First-principles data

## zincblende SiGe
optB86b-vdW results
remark: without LO-TO splitting
highest optical phonon frequency at Γ: 399 cm^-1
observed: Si0.5Ge0.5 (diamond-type random alloy, Fd-3m): highest zone-centre phonon 490 cm⁻¹ (film, 300 K, Raman scattering)

## Cd6Se5Te [Cm], +2.25% biaxial strain in the (010) plane
PBE0@PBE results
theoretical smallest direct gap: 1.528 eV

## MnCoNi2 [Pmmm, orthorhombic], +1% uniaxial strain along [001]
AM05 results
D(E) averaged from about 0.4 eV below to about 0.4 eV above E_F: 1.287 states/eV per atom
largest atomic spin magnetic moment: 2.855 μB

## SnTe2 [P-3m1], on the lattice of PtTe2
SCAN results
D(E) averaged from about 0.2 eV below to about 0.2 eV above E_F: 0.379 states/eV per atom
mean carrier speed at the Fermi energy: 12.26 10⁵ m/s

## antifluorite Na2S, +0.8% biaxial strain in the (001) plane
HSE06@PBE results
theoretical smallest direct gap: 3.331 eV

## Al4N3P [P-43m, cubic]
r²SCAN results
empirical-model Hv: 14.55 GPa
polycrystalline longitudinal sound velocity: 9.880 km s⁻¹
shear sound speed (polycrystalline): 5.686 km s⁻¹
elastic-constant Debye temperature T_D: 807.8 K

## BiSb5Te6 [P3m1, trigonal], +1% uniaxial strain along [11-20], other dimensions held
PBE+D3(BJ) results
remark: doubtful: the gap is so narrow that the bands may be crossed or inverted
theoretical smallest direct gap: 0.093 eV

## InGaSe2, atomically thin sheet, +1.6% uniaxial strain in its plane, at right angles to a shortest lattice vector, other dimensions held
HSE06+D3(BJ) results
remark: doubtful
electron affinity: 4.24 eV

## K5AgS3 [P-62m, hexagonal], +3% biaxial strain in the (0001) plane, other dimensions held
GGA-PBEsol results
theoretical smallest direct gap: 1.126 eV

## NaZnAs [P4/nmm]
r²SCAN results
remark: without LO-TO splitting
highest optical phonon frequency at Γ: 228 cm^-1

## LaAlO3 [I4/mcm, tetragonal]
LDA (VWN) results
theoretical smallest direct gap: 3.581 eV
observed: LaAlO3 (R-3c): band gap 5.6 eV (single crystal, optical measurement)

## Hf2Zr2N3 [R3m]
PET-OMat-S (machine-learned potential) results
average volume per atom: 13.6 Å³/atom

## NbW3S7Se [P3m1]
GFN1-xTB (tight binding) results
average volume per atom: 17.1 Å³/atom

## Hf2Sn2S7Se [Cm, monoclinic]
SevenNet-l3i5 (machine-learned potential) results
average volume per atom: 24.5 Å³/atom

## K2S [Fm-3m, cubic]
LDA results
minimum optical phonon frequency ω_min at the Γ point (imaginary modes negative): 133.7 cm^-1
mean electronic dielectric constant ε_∞: 3.242

## In3Al4P5As2 [Cm, monoclinic]
PET-MAD-S 1.6+D3(BJ) (machine-learned potential) results
remark: without LO-TO splitting
highest optical phonon frequency at Γ: 441 cm^-1

## SiSn [P3m1, trigonal], +2% biaxial strain in the (11-20) plane, other dimensions held
GGA-PBE results
D(E) averaged from about 0.2 eV below to about 0.2 eV above E_F: 0.157 states/eV per atom
energy relative to the unstrained structure: 8.196 meV/atom
mean in-plane stress σ_∥ (positive = tensile): 2.248 GPa

## w-BN, +3% uniaxial strain along [0001], other dimensions held
GGA-PBEsol results
energy relative to the unstrained structure: 15.80 meV/atom
axial stress under uniaxial loading (tensile positive): 28.11 GPa

## Ti3PtGe4 [Pm, monoclinic]
MS2 results
D(E) averaged from about 0.2 eV below to about 0.2 eV above E_F: 0.475 states/eV per atom

## AlInN2 [P3m1]
GGA-PBE results
remark: doubtful
mean electronic dielectric constant ε_∞: 6.505
long-wavelength refractive index n_∞ averaged over polarisation directions: 2.550

## SnBi5 [P-62m, hexagonal]
GGA-PBEsol results
D_calc: 10.89 g/cm³
mean NN distance: 3.414 angstrom
mean distance d_avg of the 12 nearest atoms from the Sn site: 3.452 angstrom

## beta-MgPd3 [Pm-3m]
PET-OMat-S (machine-learned potential) results
average volume per atom: 15.6 Å³/atom

## alpha-CsSnI3
SCAN results
harmonic mean of the directional hole effective masses: 0.041 m₀

## TaVO5 [P2_1/m, monoclinic]
HSE results
theoretical smallest direct gap: 3.641 eV